Relaxed structures from a DFT study of Nb on Mg's site in MgF2 (P42/mnm)

They can include metastable forms and reference structures, such as a clean host or a free molecule. Learned potentials proposed many of the starting structures, and made any amorphous part.

A periodic cell (F128Mg63Nb, charge +3), relaxed in r2SCAN with forces of up to 0.23 eV/Å left:
192
Lattice="-9.2388 -9.2388 0 9.2388 -9.2388 0 0 -9.2388 12.1788" pbc="T T T"
Nb -0.233 -18.043 0.001
F -0.92 -16.098 0.005
F 3.232 -15.245 0.002
Mg -4.649 -13.813 0.003
Mg 0.173 -13.772 0.004
F -3.234 -12.449 0.002
F 1.486 -12.424 0.003
F 6.068 -12.365 0.002
F -1.359 -10.679 0.003
F -6.063 -10.591 0.003
F 3.277 -10.644 0.003
F 7.839 -10.358 0.002
Mg -4.577 -9.233 0.003
Mg 0.017 -9.232 0.003
Mg 4.606 -9.245 0.003
F 6.125 -7.86 0.003
F -7.824 -7.826 0.002
F -3.225 -7.811 0.003
F 1.42 -7.82 0.002
F -1.397 -5.983 0.003
F 3.245 -6.007 0.003
Mg -4.576 -4.58 0.003
Mg 0.005 -4.607 0.002
F 1.363 -3.118 0.002
F -8.467 -9.909 1.302
F 0.944 -14.813 1.498
F -3.685 -14.723 1.476
F -0.94 -13.087 1.458
F -5.522 -12.949 1.532
F 3.743 -12.942 1.533
Mg -6.867 -11.582 1.518
Mg -2.293 -11.56 1.512
Mg 2.349 -11.524 1.538
F -3.718 -10.161 1.52
F 0.947 -10.141 1.504
F 5.603 -10.096 1.533
F -5.544 -8.318 1.503
F -0.908 -8.327 1.504
F 3.773 -8.297 1.522
Mg -2.294 -6.915 1.517
Mg 2.312 -6.912 1.521
F -3.7 -5.495 1.527
F 0.941 -5.463 1.52
F -0.904 -3.632 1.494
Mg 2.467 -16.061 1.619
Mg 6.865 -11.599 1.626
F -1.055 -17.682 1.731
Mg -2.501 -16.166 1.663
F 1.381 -17.092 2.985
F -1.388 -15.33 3.017
F -3.203 -12.472 3.019
F 1.405 -12.483 3.013
F -7.896 -12.338 3.007
F -1.363 -10.673 3.01
F 3.248 -10.654 3.048
F -6.094 -10.575 3.009
Mg -4.605 -9.233 3.043
Mg 0.015 -9.236 3.005
F -3.235 -7.815 3.019
F 1.416 -7.826 3.025
F -1.395 -5.983 3.021
F 3.259 -6.018 3.026
Mg 0.001 -4.589 3.045
F -3.253 -17.089 3.141
F 3.249 -15.235 3.136
Mg 0.001 -13.876 3.054
Mg -4.61 -13.843 3.063
Mg 4.643 -13.843 3.086
F 6.017 -12.444 3.116
F 7.902 -10.653 3.052
Mg 4.592 -9.248 3.09
Mg 0.041 -18.514 3.271
F -5.529 -12.939 4.545
Mg -2.295 -11.55 4.538
F -3.713 -10.159 4.54
F 0.93 -10.154 4.514
F -0.914 -8.324 4.504
Mg -2.302 -6.918 4.533
Mg 2.318 -6.915 4.547
F 0.939 -5.49 4.541
F -0.909 -17.567 4.645
F 3.686 -17.581 4.552
Mg 2.314 -16.172 4.625
F -3.684 -14.756 4.556
F 0.902 -14.799 4.558
F 5.55 -14.755 4.585
F -0.91 -12.976 4.553
F 3.713 -12.945 4.583
F 8.341 -12.927 4.574
Mg -6.909 -11.554 4.594
Mg 2.312 -11.561 4.566
Mg 6.94 -11.546 4.637
F 5.559 -10.138 4.581
F 3.701 -8.334 4.591
F 0.948 -19.388 4.682
Mg -2.307 -16.159 4.652
Mg 0.007 -9.23 5.983
F -3.22 -7.838 6.048
F -1.383 -19.871 6.133
Mg -4.613 -18.482 6.111
F -3.22 -17.076 6.138
F 1.385 -17.065 6.122
F -6.008 -15.25 6.068
F -1.375 -15.259 6.127
F 3.229 -15.252 6.117
Mg -9.225 -13.859 6.087
Mg 0.015 -13.86 6.099
Mg 4.626 -13.852 6.101
Mg -4.612 -13.849 6.084
F -7.831 -12.467 6.102
F -3.213 -12.453 6.054
F 1.408 -12.467 6.083
F 6.023 -12.454 6.129
F -5.999 -10.651 6.101
F 3.242 -10.652 6.084
F -1.378 -10.633 6.052
Mg -4.613 -9.243 6.074
F 1.388 -7.824 6.064
F -1.376 -6.021 6.057
Mg 0.003 -18.469 6.203
Mg 6.934 -16.159 7.533
Mg -2.298 -11.545 7.548
F 0.953 -10.145 7.503
F -0.906 -8.328 7.54
F -0.913 -22.215 7.632
Mg -2.298 -20.79 7.646
Mg 2.311 -20.8 7.62
F -3.713 -19.398 7.646
F -5.553 -17.58 7.633
F 3.7 -17.575 7.594
Mg -6.924 -16.169 7.559
Mg 2.318 -16.157 7.638
F -8.338 -14.798 7.629
F -3.687 -14.751 7.599
F 5.555 -14.759 7.628
F 0.94 -14.731 7.643
F -5.523 -12.941 7.603
F -0.897 -12.928 7.612
F 3.709 -12.941 7.639
Mg 2.332 -11.554 7.591
F -3.679 -10.139 7.603
F 0.928 -19.394 7.67
F -0.914 -17.563 7.682
Mg -2.302 -16.155 7.652
Mg 0.044 -9.276 8.915
F 5.986 -17.09 9.041
F -5.988 -15.232 9.049
Mg -0.001 -23.113 9.132
F 3.246 -19.892 9.137
Mg -4.606 -18.471 9.143
Mg 4.593 -18.487 9.095
Mg -4.595 -13.842 9.1
Mg 0.002 -13.828 9.139
Mg 4.629 -13.845 9.12
F -3.22 -12.443 9.069
F -1.334 -10.653 9.132
F -3.204 -21.711 9.166
F 1.406 -21.722 9.173
F -1.365 -19.913 9.175
Mg 0.014 -18.476 9.179
F -7.856 -17.092 9.198
F -3.236 -17.052 9.165
F 1.415 -17.067 9.16
F 3.26 -15.259 9.159
F 7.85 -15.329 9.169
F -1.393 -15.222 9.165
F 1.344 -12.338 9.176
F 3.147 -10.576 9.177
F 8.184 -17.68 10.453
Mg 6.736 -16.167 10.52
Mg 2.349 -20.762 10.648
Mg -6.772 -16.059 10.564
Mg -2.373 -11.597 10.559
F 0.942 -24.051 10.688
F -0.941 -22.325 10.73
F 3.743 -22.181 10.653
Mg -2.294 -20.799 10.673
F -3.718 -19.4 10.664
F 0.945 -19.381 10.679
F 5.605 -19.333 10.651
F -5.544 -17.555 10.682
F -0.908 -17.566 10.68
F 3.774 -17.536 10.662
Mg -2.294 -16.155 10.668
Mg 2.313 -16.152 10.663
F -3.699 -14.734 10.658
F 0.943 -14.702 10.663
F 5.553 -14.724 10.708
F 3.716 -12.951 10.651
F -0.904 -12.871 10.689
Mg 2.373 -11.584 10.666
F 0.771 -9.909 10.881

A periodic cell (F128Mg63Nb, charge +1, atomic moments summing to 1.7 μB), relaxed in r2SCAN with forces of up to 0.12 eV/Å left:
192
Lattice="-9.2388 -9.2388 0 9.2388 -9.2388 0 0 -9.2388 12.1788" pbc="T T T"
F -1.365 -15.317 -0.001
F -3.222 -12.462 0
F 1.407 -12.469 0
F -6.075 -10.604 -0.001
F -1.401 -10.641 -0.001
F 3.229 -10.648 0
Nb -9.236 -9.239 0.003
Mg -4.615 -9.233 0.001
Mg 0 -9.239 0
F 6.075 -7.874 -0.001
F -3.229 -7.83 -0.001
F 1.4 -7.837 0
F -6.011 -6.012 -0.001
F -1.408 -6.009 0
F 3.222 -6.016 -0.001
Mg -4.619 -4.619 0
Mg -0.005 -4.622 0.001
Mg 4.619 -4.619 0
F -3.227 -3.227 0
F 1.364 -3.161 -0.001
F -1.448 -1.447 -0.001
Mg -2.352 -16.127 1.538
F -3.719 -14.759 1.517
F 0.918 -14.784 1.52
F -5.523 -12.956 1.515
F -0.916 -12.968 1.516
F 3.713 -12.953 1.528
Mg -2.308 -11.549 1.518
Mg 2.31 -11.55 1.52
F -3.723 -10.155 1.516
F 0.913 -10.152 1.511
F 5.544 -10.156 1.52
F -5.539 -8.326 1.525
F -0.914 -8.326 1.51
F 3.727 -8.323 1.516
Mg -2.311 -6.927 1.52
Mg 2.31 -6.929 1.518
F -3.714 -5.524 1.528
F 0.916 -5.513 1.516
F -0.914 -3.698 1.525
F -0.911 -17.572 1.609
Mg 2.374 -16.112 1.57
Mg -6.894 -11.582 1.55
Mg 6.871 -11.612 1.571
F -8.307 -10.172 1.667
F -3.21 -17.082 3.045
F 1.396 -17.075 3.041
F -1.396 -15.269 3.045
Mg 0.001 -13.858 3.048
F -3.221 -12.461 3.035
F 1.403 -12.467 3.035
F -1.399 -10.641 3.032
F 3.227 -10.642 3.036
F 7.835 -10.636 3.041
Mg -0.001 -9.238 3.019
Mg 4.617 -9.24 3.048
F -3.227 -7.835 3.035
F 1.401 -7.838 3.031
F -1.404 -6.01 3.035
F 3.223 -6.017 3.035
F 3.23 -15.249 3.087
Mg -4.62 -13.857 3.054
Mg 4.618 -13.858 3.062
F -7.828 -12.469 3.06
F 6.009 -12.468 3.087
F -6.007 -10.65 3.061
Mg -4.613 -9.242 3.051
Mg 0.003 -4.624 3.051
Mg 0.015 -18.494 3.181
F 0.913 -10.152 4.532
F -0.915 -8.324 4.532
F 0.922 -19.401 4.638
F -0.912 -17.568 4.622
F 3.699 -17.575 4.566
Mg -2.314 -16.165 4.585
Mg 2.307 -16.171 4.595
F -3.706 -14.771 4.562
F 0.906 -14.777 4.567
F 5.528 -14.767 4.573
F -5.523 -12.954 4.57
F -0.911 -12.952 4.562
F 3.706 -12.946 4.572
F 8.335 -12.937 4.567
Mg -6.915 -11.563 4.592
Mg -2.309 -11.551 4.554
Mg 2.31 -11.55 4.557
Mg 6.931 -11.547 4.596
F -3.704 -10.148 4.567
F 5.537 -10.145 4.567
F 3.713 -8.327 4.562
Mg -2.313 -6.925 4.556
Mg 2.312 -6.929 4.553
F 0.909 -5.534 4.567
Mg -0.001 -9.238 6.026
F -1.4 -19.872 6.108
F -3.222 -17.078 6.1
F 1.394 -17.079 6.107
F 6.009 -17.072 6.074
F -6.017 -15.26 6.076
F -1.399 -15.256 6.099
F 3.216 -15.256 6.103
F 7.833 -15.248 6.074
Mg -4.615 -13.862 6.089
Mg 0 -13.858 6.089
Mg 4.615 -13.855 6.09
F -7.833 -12.469 6.105
F -3.217 -12.46 6.076
F 1.399 -12.46 6.079
F 6.016 -12.456 6.103
F -6.009 -10.645 6.104
F -1.394 -10.637 6.071
F 3.222 -10.638 6.078
Mg -4.62 -9.239 6.089
Mg 4.619 -9.239 6.089
F 1.399 -7.844 6.07
Mg 0 -4.619 6.089
Mg 0 -18.479 6.152
F -0.923 -8.316 7.539
F -0.909 -22.183 7.611
Mg -2.312 -20.788 7.625
Mg 2.313 -20.791 7.623
F -3.713 -19.389 7.616
F 0.914 -19.393 7.646
F -5.538 -17.572 7.612
F -0.913 -17.565 7.646
F 3.704 -17.569 7.611
Mg -6.931 -16.17 7.582
Mg -2.31 -16.167 7.621
Mg 2.309 -16.166 7.625
Mg 6.915 -16.154 7.586
F -8.336 -14.78 7.611
F -3.706 -14.771 7.606
F 0.91 -14.765 7.616
F 5.523 -14.763 7.608
F -5.528 -12.949 7.605
F -0.906 -12.94 7.612
F 3.706 -12.946 7.616
Mg 2.314 -11.552 7.593
Mg -2.308 -11.546 7.583
F -3.699 -10.142 7.612
F 0.912 -10.149 7.556
Mg -0.015 -9.223 8.996
Mg -0.003 -23.092 9.127
F -3.223 -21.7 9.143
F 1.404 -21.706 9.143
F -1.401 -19.879 9.147
F 3.227 -19.882 9.143
Mg -4.617 -18.477 9.13
Mg 4.613 -18.474 9.127
F -7.835 -17.081 9.137
F -3.227 -17.074 9.142
F 1.399 -17.076 9.147
F 6.007 -17.067 9.118
F 3.221 -15.255 9.143
F -6.009 -15.248 9.091
F -1.403 -15.25 9.143
F 7.828 -15.248 9.118
Mg -4.618 -13.858 9.116
Mg -0.001 -13.859 9.13
Mg 4.62 -13.86 9.124
F -3.23 -12.467 9.091
F 1.395 -12.447 9.133
F -1.396 -10.641 9.137
F 3.209 -10.634 9.133
Mg 0.001 -18.479 9.159
F 8.305 -17.547 10.511
Mg -6.871 -16.104 10.607
Mg 6.893 -16.135 10.628
Mg -2.375 -11.606 10.607
Mg 2.351 -11.589 10.641
F 0.907 -10.146 10.569
F 0.914 -24.019 10.652
F -0.916 -22.203 10.662
F 3.714 -22.192 10.65
Mg -2.31 -20.788 10.661
Mg 2.31 -20.79 10.658
F -3.727 -19.394 10.662
F 0.914 -19.391 10.668
F 5.54 -19.391 10.653
F -5.543 -17.56 10.658
F -0.913 -17.565 10.668
F 3.723 -17.562 10.662
Mg -2.31 -16.167 10.658
Mg 2.308 -16.167 10.66
F -3.713 -14.763 10.65
F 5.522 -14.761 10.663
F 0.916 -14.749 10.662
F 3.719 -12.958 10.661
F -0.918 -12.932 10.659
Mg 0.005 -23.095 12.177
Mg 4.614 -18.483 12.177
F -7.791 -17.03 12.178

A periodic cell (F128Mg63Nb, atomic moments summing to 2.4 μB), relaxed in r2SCAN with forces of up to 0.23 eV/Å left:
192
Lattice="-9.2388 -9.2388 0 9.2388 -9.2388 0 0 -9.2388 12.1788" pbc="T T T"
F -1.387 -15.286 0
F 3.25 -15.225 0
Mg 0.004 -13.869 0
F -3.221 -12.462 0
F 1.402 -12.466 0
F 7.708 -10.762 0
F -6.047 -10.624 0
F -1.398 -10.64 0
F 3.225 -10.642 0
Mg -4.628 -9.233 0.001
Mg 0 -9.239 0
Mg 4.628 -9.245 -0.001
Nb 9.235 -9.242 0.01
F 6.047 -7.854 0
F -3.226 -7.836 0
F 1.397 -7.838 0
F -1.403 -6.012 0
F 3.22 -6.016 0
Mg -4.62 -4.62 0
Mg -0.005 -4.609 0.001
Mg 4.619 -4.62 0
F -3.251 -3.253 -0.001
F 1.387 -3.192 0
Mg -2.333 -16.148 1.543
F -3.717 -14.763 1.519
F 0.915 -14.763 1.536
F -5.523 -12.957 1.52
F -0.911 -12.953 1.516
F 3.708 -12.949 1.534
Mg -6.906 -11.571 1.543
Mg -2.311 -11.551 1.518
Mg 2.311 -11.551 1.52
F -3.712 -10.151 1.516
F 0.911 -10.152 1.514
F 5.52 -10.157 1.537
F -5.521 -8.322 1.538
F -0.913 -8.327 1.514
F 3.711 -8.328 1.515
Mg -2.311 -6.926 1.521
Mg 2.311 -6.927 1.517
F -3.71 -5.531 1.534
F 0.911 -5.526 1.517
F -0.917 -3.717 1.537
Mg 2.355 -16.124 1.556
Mg 6.883 -11.595 1.556
F -0.957 -17.526 1.738
F -8.282 -10.194 1.737
Mg -0.005 -13.854 3.049
F -3.22 -12.46 3.041
F 1.397 -12.458 3.042
F -1.4 -10.64 3.034
F 3.217 -10.638 3.043
Mg -4.612 -9.245 3.049
Mg -0.001 -9.239 3.027
Mg 4.612 -9.235 3.049
F -3.218 -7.841 3.042
F 1.399 -7.839 3.033
F -1.398 -6.02 3.042
F 3.22 -6.019 3.041
Mg 0.005 -4.625 3.05
F -3.254 -17.053 3.067
F 1.41 -17.068 3.065
F -1.425 -15.227 3.067
F 3.229 -15.249 3.08
Mg -4.619 -13.86 3.05
Mg 4.619 -13.86 3.053
F -7.812 -12.493 3.068
F 6.009 -12.47 3.081
F -5.984 -10.667 3.068
F 7.829 -10.653 3.065
Mg 0 -18.48 3.154
F 0.911 -10.151 4.542
F -0.912 -8.326 4.542
F 0.921 -19.398 4.632
F -0.92 -17.56 4.631
F 3.707 -17.574 4.57
Mg -2.32 -16.16 4.581
Mg 2.307 -16.171 4.588
F -3.714 -14.763 4.574
F 0.905 -14.771 4.57
F 5.529 -14.769 4.571
F -5.523 -12.955 4.574
F -0.905 -12.939 4.571
F 3.708 -12.949 4.571
F 8.334 -12.946 4.571
Mg -6.919 -11.56 4.582
Mg -2.31 -11.55 4.558
Mg 2.31 -11.552 4.561
Mg 6.931 -11.548 4.588
F -3.699 -10.145 4.571
F 5.532 -10.144 4.57
F 3.699 -8.334 4.57
Mg -2.312 -6.927 4.561
Mg 2.309 -6.929 4.557
F 0.905 -5.54 4.571
Mg 0 -9.239 6.045
F -1.399 -19.876 6.108
Mg -0.001 -18.479 6.134
F -3.228 -17.072 6.1
F 1.397 -17.08 6.106
F 6.01 -17.072 6.079
F -6.019 -15.259 6.08
F -1.405 -15.251 6.099
F 3.218 -15.258 6.099
F 7.832 -15.249 6.079
Mg -4.619 -13.859 6.091
Mg -0.001 -13.859 6.09
Mg 4.618 -13.858 6.087
F -7.833 -12.468 6.101
F -3.219 -12.459 6.08
F 1.404 -12.466 6.08
F 6.018 -12.458 6.099
F -6.011 -10.645 6.1
F -1.398 -10.637 6.073
F 3.227 -10.645 6.08
Mg -4.62 -9.239 6.089
Mg 4.619 -9.239 6.089
F 1.398 -7.841 6.072
Mg 0 -4.62 6.089
F 0.919 -10.156 7.549
F -0.922 -8.319 7.548
F -0.906 -22.178 7.608
Mg -2.31 -20.788 7.622
Mg 2.311 -20.79 7.618
F -3.7 -19.384 7.609
F 0.911 -19.391 7.637
F -5.533 -17.574 7.609
F -0.912 -17.566 7.638
F 3.699 -17.572 7.608
Mg -6.931 -16.169 7.59
Mg -2.311 -16.166 7.618
Mg 2.309 -16.167 7.621
Mg 6.918 -16.157 7.597
F -8.335 -14.772 7.608
F -3.709 -14.769 7.608
F 0.904 -14.778 7.609
F 5.522 -14.762 7.605
F 3.713 -12.954 7.605
F -5.53 -12.948 7.608
F -0.906 -12.946 7.609
Mg 2.319 -11.557 7.598
Mg -2.308 -11.546 7.591
F -3.707 -10.143 7.609
Mg -0.001 -9.237 9.024
Mg -0.005 -23.092 9.129
F -3.221 -21.698 9.139
F 1.398 -21.697 9.137
F -1.4 -19.879 9.146
F 3.217 -19.876 9.137
Mg -4.612 -18.483 9.13
Mg 4.611 -18.472 9.13
F -7.83 -17.064 9.114
F -3.218 -17.079 9.137
F 1.399 -17.078 9.145
F 5.984 -17.051 9.111
F -1.398 -15.259 9.137
F 3.219 -15.257 9.138
F -6.01 -15.247 9.098
F 7.812 -15.225 9.111
Mg -4.619 -13.857 9.126
Mg 0.004 -13.864 9.13
Mg 4.618 -13.858 9.128
F -3.23 -12.468 9.098
F 1.423 -12.489 9.112
F 3.253 -10.664 9.113
F -1.41 -10.649 9.114
Mg 0 -18.478 9.152
F 8.283 -17.523 10.444
F 0.956 -10.189 10.442
F 0.916 -24.001 10.642
F 3.709 -22.186 10.644
F 5.52 -19.395 10.64
F -5.521 -17.56 10.641
Mg -6.883 -16.121 10.623
Mg 6.905 -16.146 10.636
F -3.709 -14.769 10.644
F -0.916 -12.954 10.642
Mg -2.356 -11.594 10.623
Mg 2.332 -11.569 10.637
F -0.912 -22.191 10.662
Mg -2.312 -20.79 10.662
Mg 2.311 -20.79 10.659
F -3.712 -19.389 10.664
F 0.912 -19.39 10.665
F -0.912 -17.566 10.665
F 3.711 -17.566 10.663
Mg -2.312 -16.166 10.659
Mg 2.31 -16.166 10.662
F 0.911 -14.764 10.663
F 5.522 -14.76 10.659
F 3.716 -12.954 10.66
F -7.709 -16.955 12.177

A periodic cell (F128Mg63Nb, charge +2, atomic moments summing to 0.9 μB), relaxed in r2SCAN:
192
Lattice="-9.2388 -9.2388 0 9.2388 -9.2388 0 0 -9.2388 12.1788" pbc="T T T"
F -1.345 -15.352 0.001
Mg 0.006 -13.855 0
F -3.225 -12.465 0.001
F 1.418 -12.486 -0.001
F 6.036 -12.44 0.001
F 3.245 -10.659 0
F -6.108 -10.585 0
F -1.403 -10.646 0
Mg -4.611 -9.233 0
Mg 0 -9.239 0
Mg 4.612 -9.245 0
F -7.871 -7.873 0
F 6.108 -7.893 0
F -3.245 -7.819 0
F 1.404 -7.833 0.001
F -6.035 -6.038 0
F -1.418 -5.992 0.001
F 3.225 -6.014 0
Mg -4.619 -4.62 0
Mg -0.005 -4.624 0
Mg 4.62 -4.62 0
F 1.346 -3.127 -0.001
F -1.367 -1.367 0
Nb 0.001 0 0
Mg -2.369 -16.11 1.544
F -3.72 -14.757 1.511
F 0.913 -14.814 1.511
F -5.518 -12.96 1.511
F -0.921 -12.986 1.516
F 3.721 -12.962 1.529
Mg -6.869 -11.606 1.543
Mg -2.309 -11.55 1.516
Mg 2.313 -11.553 1.52
F -3.743 -10.16 1.515
F 0.917 -10.156 1.506
F 5.574 -10.15 1.511
F -5.573 -8.328 1.511
F -0.917 -8.323 1.506
F 3.744 -8.317 1.515
Mg -2.312 -6.925 1.52
Mg 2.31 -6.927 1.516
F -3.721 -5.517 1.529
F 0.922 -5.491 1.514
F -0.912 -3.663 1.511
F -0.889 -17.59 1.569
Mg 2.401 -16.079 1.608
Mg 6.838 -11.638 1.609
F -8.349 -10.127 1.569
F -3.186 -17.095 3.038
F 1.388 -17.09 3.02
F -1.381 -15.294 3.038
F -3.225 -12.464 3.028
F 1.412 -12.483 3.029
F -7.856 -12.423 3.037
F 3.243 -10.651 3.029
F -6.052 -10.622 3.038
F -1.401 -10.642 3.025
F 7.85 -10.627 3.02
Mg 0.001 -9.239 3.011
F -3.241 -7.827 3.03
F 1.402 -7.835 3.025
F -1.41 -5.995 3.029
F 3.226 -6.013 3.028
F 3.232 -15.248 3.116
Mg -4.619 -13.858 3.054
Mg 0 -13.861 3.051
Mg 4.619 -13.859 3.081
F 6.006 -12.47 3.116
Mg -4.619 -9.24 3.051
Mg 4.62 -9.238 3.051
Mg 0.001 -4.616 3.05
Mg 0 -18.478 3.227
Mg -2.31 -11.551 4.545
F 0.918 -10.156 4.52
F -0.916 -8.322 4.521
Mg 2.312 -6.926 4.545
F 0.918 -19.395 4.64
F -0.918 -17.562 4.64
F 3.687 -17.579 4.563
Mg -2.319 -16.159 4.597
Mg 2.305 -16.174 4.617
F -3.706 -14.771 4.553
F 0.9 -14.791 4.563
F 5.531 -14.77 4.583
F -0.914 -12.959 4.559
F -5.531 -12.946 4.553
F 3.708 -12.948 4.584
F 8.339 -12.926 4.564
Mg -6.919 -11.558 4.596
Mg 2.314 -11.553 4.553
Mg 6.934 -11.544 4.617
F -3.717 -10.153 4.56
F 5.552 -10.138 4.563
F 3.719 -8.324 4.559
Mg -2.313 -6.925 4.554
F 0.915 -5.519 4.559
Mg 0.001 -9.239 6.003
F 1.401 -21.703 6.104
F -1.394 -19.873 6.117
F 3.226 -19.879 6.104
F -3.225 -17.078 6.105
F 1.393 -17.084 6.117
F -6.019 -15.258 6.066
F -1.4 -15.254 6.104
F 3.219 -15.259 6.114
Mg -4.619 -13.858 6.079
Mg 0 -13.859 6.09
Mg 4.619 -13.859 6.1
F -3.219 -12.458 6.066
F 1.4 -12.464 6.075
F 6.019 -12.459 6.113
F -1.393 -10.633 6.063
F 3.225 -10.64 6.075
Mg -4.619 -9.239 6.09
Mg 4.62 -9.239 6.09
F -3.225 -7.838 6.075
F 1.395 -7.845 6.062
F -1.4 -6.014 6.075
Mg 0 -4.62 6.09
Mg 0 -18.478 6.177
F 0.919 -10.155 7.539
F -0.918 -8.322 7.539
F -0.914 -22.198 7.62
Mg -2.312 -20.791 7.635
Mg 2.313 -20.792 7.626
F -3.718 -19.393 7.62
F -5.551 -17.579 7.616
F 3.718 -17.564 7.62
Mg -6.934 -16.174 7.562
Mg -2.313 -16.164 7.626
Mg 2.311 -16.166 7.635
Mg 6.92 -16.159 7.583
F -8.339 -14.792 7.616
F -3.708 -14.769 7.596
F 0.914 -14.759 7.62
F 5.532 -14.772 7.626
F -5.531 -12.948 7.596
F -0.9 -12.926 7.616
F 3.707 -12.947 7.626
Mg 2.32 -11.558 7.582
Mg -2.304 -11.543 7.562
F -3.687 -10.138 7.616
F 0.917 -19.395 7.659
F -0.917 -17.562 7.66
Mg 0.001 -9.239 8.952
Mg 0 -23.101 9.129
F 3.242 -19.89 9.15
Mg -4.619 -18.48 9.129
Mg 4.62 -18.478 9.128
F 6.052 -17.095 9.142
F 7.857 -15.295 9.143
F -6.006 -15.247 9.063
Mg -4.619 -13.859 9.098
Mg 0.001 -13.856 9.128
Mg 4.619 -13.859 9.125
F -3.231 -12.47 9.063
F 1.382 -12.423 9.142
F 3.187 -10.622 9.142
F -3.225 -21.704 9.151
F 1.411 -21.722 9.15
F -1.402 -19.882 9.154
Mg 0 -18.479 9.169
F -7.85 -17.09 9.159
F -3.243 -17.066 9.15
F 1.402 -17.075 9.154
F 3.225 -15.254 9.152
F -1.411 -15.235 9.15
F -1.388 -10.627 9.159
F 8.35 -17.59 10.61
Mg -6.838 -16.08 10.571
Mg 6.869 -16.111 10.636
Mg -2.4 -11.639 10.571
Mg 2.369 -11.607 10.636
F 0.89 -10.126 10.61
F 0.912 -24.054 10.669
F -0.921 -22.226 10.665
F 3.722 -22.201 10.65
Mg -2.31 -20.791 10.663
Mg 2.312 -20.792 10.659
F -3.744 -19.4 10.665
F 0.918 -19.395 10.673
F 5.573 -19.39 10.668
F -5.573 -17.567 10.668
F -0.917 -17.561 10.673
F 3.744 -17.558 10.664
Mg -2.312 -16.165 10.659
Mg 2.31 -16.167 10.663
F -3.72 -14.755 10.651
F 5.519 -14.757 10.668
F 0.922 -14.731 10.664
F 3.72 -12.96 10.668
F -0.912 -12.904 10.668

A periodic cell (F52Mg25Nb, charge +3), relaxed in r2SCAN:
78
Lattice="9.2388 0 -3.0447 0 4.6194 -9.1341 4.6194 9.2388 0" pbc="T T T"
F 8.602 5.266 -10.948
Mg 6.871 7.023 -10.703
F 10.197 8.278 -10.725
F 8.365 10.086 -10.596
Mg 11.44 11.47 -10.588
F 10.059 12.882 -10.644
Mg 4.666 4.71 -9.164
F 1.476 5.814 -9.164
F 6.101 6.012 -9.212
F 10.613 6.002 -9.206
F 7.941 7.709 -9.215
F 3.206 7.79 -9.167
Mg 4.516 9.26 -9.183
F 5.733 11.078 -9.182
F 12.4 12.518 -9.194
F 7.288 12.785 -9.161
Nb 5.063 13.419 -9.162
Mg 9.333 9.1 -9.144
F 10.623 10.579 -9.095
Mg 9.188 4.654 -8.979
F 5.433 3.649 -7.682
F 3.709 5.537 -7.656
F 5.58 8.425 -7.749
F 8.366 10.078 -7.71
F 12.954 10.204 -7.734
Mg 2.401 6.981 -7.566
Mg 6.942 6.961 -7.644
F 10.178 8.269 -7.597
F 3.681 10.166 -7.646
Mg 11.526 11.556 -7.617
F 8.272 5.503 -7.542
Mg 7.058 11.412 -7.54
F 0.94 3.589 -7.385
F 5.997 6.041 -6.167
F 10.616 5.955 -6.167
Mg 4.647 9.232 -6.167
F 7.866 3.122 -6.059
F 3.236 3.204 -6.118
Mg 4.625 4.627 -6.121
Mg 9.22 4.564 -6.059
F 3.246 7.856 -6.078
F 7.851 7.853 -6.13
Mg 9.283 9.2 -6.094
F 6.059 10.596 -6.111
F 10.72 10.568 -6.067
Mg 11.441 6.84 -4.671
Mg 6.937 6.919 -4.651
Mg 2.32 2.289 -4.582
Mg 6.865 2.338 -4.559
F 0.887 3.659 -4.551
F 5.527 3.724 -4.599
F 10.172 3.664 -4.551
F 3.709 5.538 -4.621
F 8.338 5.506 -4.554
Mg 2.324 6.899 -4.589
F 5.535 8.326 -4.64
F 8.361 10.148 -4.599
F 10.198 8.319 -4.543
F 13.205 9.889 -4.326
Mg 4.562 9.277 -3.254
F 3.259 3.227 -3.113
F 7.88 3.159 -3.067
Mg 9.261 4.593 -3.063
Mg 4.605 4.655 -3.11
F 6.034 6.001 -3.111
F 10.659 6.035 -3.055
F 7.858 7.813 -3.087
F 12.677 7.755 -3.064
Mg 9.233 9.234 -3.075
F 1.384 1.376 -3.027
F 6.074 1.358 -3.031
F 3.213 7.856 -3.029
F 5.573 8.242 -1.809
Mg 7.036 6.789 -1.673
F 3.713 0.923 -1.551
Mg 2.387 2.375 -1.627
F 3.667 5.542 -1.575
F 5.554 3.838 -1.525
